Simulation summary

Q: What does PBE+D3(BJ) give for hexagonal gallium monosulfide (biaxially strained by -2.25% in the (0001) plane)?
A: The calculated band gap Eg is 1.7 eV.
Experiment gives unstrained GaS (beta polytype, hexagonal, P63/mmc) a band gap of 2.59 eV (77 K).

Task: estimate the PET-OMAD-S (machine-learned potential) result for Ga₃AlPAs₃ (#6).
Answer: V/N 22 A^3/atom